When the (100) surface plane of ordered Ga<sub>0.5</sub>Al<sub>0.5</sub>As [Pmn2<sub>1</sub>, No. 31] (film thickness 10.1 Å) is calculated with HSE06@PBE, the ionization potential is 5.53 eV. When the (11-20) surface plane of rhombohedral perovskite BiAlO<sub>3</sub> (film thickness 8.1 Å) is calculated with HSE06@PBE, the computed band gap is 4.00 eV. When the (11-20) surface plane of TaMoC<sub>2</sub> [P-6m2, No. 187] (film thickness 4.4 Å) is calculated with r2SCAN (remark: doubtful), the density of states within about 0.2 eV of the Fermi level is 0.587 states/eV per atom. When the (10-10) surface of 2H-SiC [P63mc] (8.0 Å film, hydrogen-capped) is calculated with rSCAN, the electron affinity is 1.81 eV. We ran vdW-DF-cx on the (100) surface plane of Ag<sub>2</sub>HgSiTe<sub>4</sub> [I-42m, No. 121] (film thickness 15.5 Å) and found that its electron affinity is 4.55 eV. When Mo substituting for Ta in Ta2Nb3N5 [P-6m2] (1 in 8) is calculated with r2SCAN+SOC, the density of states within about 0.4 eV of the Fermi level is 0.075 states/eV per atom. When a neutral vacant Si site (site 2 of 2) in ordered Sn<sub>0.125</sub>Si<sub>0.375</sub>Ge<sub>0.5</sub> [Pmm2, No. 25] (supercell size: 32 atoms) is calculated with PBEsol, the net spin moment of the cell is 0.000 μB and the largest spin moment on one atom is 0.000 μB. We ran PBE+rVV10L on CoPd [P-3m1] and found that its density of states within about 0.2 eV of the Fermi level is 0.782 states/eV per atom, its mean Fermi velocity is 4.038 10⁵ m/s, its spin polarisation near the Fermi level is -53.77 % and its largest spin moment on one atom is 1.798 μB. Experimentally, Co0.5Pd0.5 (alloy, Fm-3m) has an ordered moment of 1.97 μB (for Co, magnetic diffuse neutron scattering). When the (010) surface plane of TaNbAsP [Imm2, No. 44] (film thickness 6.8 Å) is calculated with SevenNet-l3i5 (machine-learned potential), the surface energy is 2.12 J/m². We ran PBE on the (001) surface plane of PdTe<sub>2</sub> [Pa-3, No. 205] (film thickness 13.4 Å) and found that its surface energy is 0.23 J/m². When Sc<sub>3</sub>In<sub>2</sub>GaN<sub>6</sub> [P2/m, No. 10] is calculated with PET-MAD-S 1.6 (machine-learned potential), the formation energy is -1.08 eV per atom. When an In dopant on a Si site (site 2 of 4) in ordered Si<sub>1.5</sub>Ge<sub>0.5</sub>C [Pmm2, No. 25] (sublattice concentration 1/12) is calculated with AM05, the density of states within about 0.4 eV of the Fermi level is 0.115 states/eV per atom. When a neutral vacant Se site (site 3 of 3) in HfSnSSe<sub>3</sub> [P3m1, No. 156] (24 atoms per supercell, pure elements as reference) is calculated with SCAN (remark: doubtful: it includes the strain energy of another functional's geometry), the formation energy is 3.88 eV. We ran PBEsol on LiZn [Pm-3m, No. 221] and found that its lattice constant a is 3.039 Å, its density is 4.277 g/cm³, its mean distance to the nearest neighbour is 2.632 Å and its shortest distance between two atoms is 2.632 Å. When Rb<sub>3</sub>Au<sub>3</sub>Sb<sub>2</sub> [R-3m, No. 166] is calculated with PBEsol, the computed widest gap near the Fermi level is 1.049 eV and the computed gap between filled and empty levels is 1.049 eV. When ordered SbSn<sub>0.25</sub>Ge<sub>1.75</sub> [P2, No. 3] is calculated with PET-OMAD-S (machine-learned potential), the volume is 22.3 Å³ per atom. We ran revTPSS on ordered Li<sub>2</sub>S<sub>0.5</sub>Se<sub>0.5</sub> [R-3m, No. 166] and found that its computed band gap is 3.06 eV. We ran PET-OMAD-S (machine-learned potential) on Mg<sub>6</sub>Se<sub>2</sub>STe<sub>3</sub> [P-62m, No. 189] and found that its shear modulus (Hill average) is 25.18 GPa, its Young's modulus (Hill average) is 65.76 GPa, its highest zone-centre vibration of the computed cell is 332.6 cm⁻¹, its energy of mixing from Mg2STe and Mg2SeTe in the P-6m2 structure is -0.003 meV/atom, its Poisson's ratio (Hill average) is 0.306 and its longitudinal speed of sound in a polycrystal is 4.517 km/s. When the (110) surface plane of B1 RbBr (film thickness 7.3 Å) is calculated with LDA, the electron affinity is 1.36 eV. When Si<sub>4</sub>C<sub>2</sub>SnGe [I-4, No. 82] is calculated with HSE06, the computed band gap is 0.62 eV. When a sheet of ordered GeSe<sub>0.5</sub>Te<sub>0.5</sub> [Pmc2<sub>1</sub>, No. 26] (1L) is calculated with r2SCAN+rVV10 (remark: doubtful), the electron affinity is 3.40 eV. When a neutral vacant Se site (site 7 of 7) in W<sub>2</sub>Mo<sub>2</sub>Se<sub>7</sub>Te [Pm, No. 6] (supercell size: 24 atoms) is calculated with PBE+D3(BJ), the mean outward shift of the defect site's first shell of neighbours is -0.043 Å and the largest shift of a host atom is 0.050 Å. We ran r2SCAN+D3(BJ) on the (110) surface plane of AgSe [F-43m, No. 216] (film thickness 14.8 Å) and found that its surface energy is 0.46 J/m². When the (010) surface plane of In<sub>2</sub>AlP<sub>3</sub> [Cc, No. 9] (film thickness 12.2 Å) is calculated with HSE06@PBE, the ionization potential is 5.81 eV. When the (100) surface plane of CaNiZnP<sub>2</sub> [I-4m2, No. 119] (film thickness 7.7 Å) is calculated with PBE+rVV10L, the work function is 3.72 eV. We ran PBEsol on Cd<sub>3</sub>ZnS<sub>2</sub>Se<sub>2</sub> [Pm, No. 6] (+1.2% biaxial strain in the (001) plane, indexed on the ordered cell) and found that its lattice constant a is 7.128 Å, its lattice constant b is 4.178 Å and its lattice constant c is 7.241 Å. When CaPd2As2 [I4/mmm] is calculated with PET-OMat-S (machine-learned potential), the formation energy is -0.73 eV per atom. We ran PBEsol on a neutral Si-on-Co antisite in CoNiSi4 [Pmmn] (24-atom cell, from the pure elements) and found that its formation energy is 3.92 eV. We ran PBEsol on a neutral vacant O site (next to 2 Zr) in Pb<sub>2</sub>ZrTiO<sub>6</sub> [Pmm2, No. 25] (supercell size: 30 atoms) and found that its mean outward shift of the defect site's first shell of neighbours is 0.024 Å and its largest shift of a host atom is 0.154 Å. We ran revPBE on the (11-20) surface plane of ordered Mg<sub>0.5</sub>Zn<sub>0.5</sub>O [P3m1, No. 156] (film thickness 4.9 Å) and found that its electron affinity is 3.25 eV. When the (11-20) surface plane of Pb<sub>2</sub>PF [R-3m, No. 166] (film thickness 8.3 Å) is calculated with PBE, the electron affinity is 3.60 eV. When the (010) surface of CoAl [C2/m] (7.7 Å film) is calculated with PBE, the surface energy is 2.03 J/m².